First-principles data

Y₃C₂Br in P-3m1, +0.75% biaxial strain parallel to (0001) by PBEsol => average volume per atom 19.1 Å3/atom
Sr₂ZrSnO₆ in P4/mcc by rigid-ion Morse (force field) => average volume per atom 13.8 Å3/atom
Nb₄SbAsN₂ in Pc by PBEsol => average volume per atom 15.2 Å3/atom
W by r2SCAN => average volume per atom 16.0 Å3/atom [observed: volume = 15.85 Å³/atom (diffraction)]
HgAl2S4 in Fd-3m by SevenNet-0+D3(BJ) (machine-learned potential) => average volume per atom 19.4 Å3/atom [observed: HgAl2S4 (I-4): volume = 22.07 Å³/atom (diffraction)]
TlFeO₃ in R-3c by PBE => average volume per atom 11.3 Å3/atom [observed: TlFeO3 (Pnma): volume = 11.28 Å³/atom (diffraction)]
CuScO₂ in P-6m2 by SevenNet-0 (machine-learned potential) => average volume per atom 12.7 Å3/atom [observed: CuScO2 (P63/mmc): volume = 12.79 Å³/atom (300 K, diffraction)]
Pt₇Rh₃ in P3m1 by PET-OMat-S (machine-learned potential) => average volume per atom 15.3 Å3/atom
BaSrFeBiO₆ in F-43m, under 2 GPa pressure by PBEsol (remark: not the ground state) => average volume per atom 13.5 Å3/atom
cubic CsCdCl3 in Pm-3m, -1.5% biaxial strain in the (001) plane by BLYP => average volume per atom 31.9 Å3/atom [observed: unstrained CsCdCl3 (Pm-3m): volume = 28.12 Å³/atom (diffraction)]
Si₂CGe in Pmn2₁ by PBEsol => average volume per atom 14.8 Å3/atom
ZrCoAuIn in P4mm by PBE => average volume per atom 18.2 Å3/atom
ordered PbS₀.₅Se₀.₅ in P3m1 by WC (remark: doubtful) => average volume per atom 28.0 Å3/atom
α-CsCl in Pm-3m by SevenNet-l3i5 (machine-learned potential) => average volume per atom 37.5 Å3/atom [observed: volume = 35.04 Å³/atom (diffraction)]
Au4Al5Sn3 in P-42m by PET-OMat-S (machine-learned potential) => average volume per atom 21.0 Å3/atom
ordered CdS₀.₅Se₀.₅ in C2/m, +0.75% biaxial strain parallel to (100) by PET-OMat-S (machine-learned potential) => average volume per atom 22.6 Å3/atom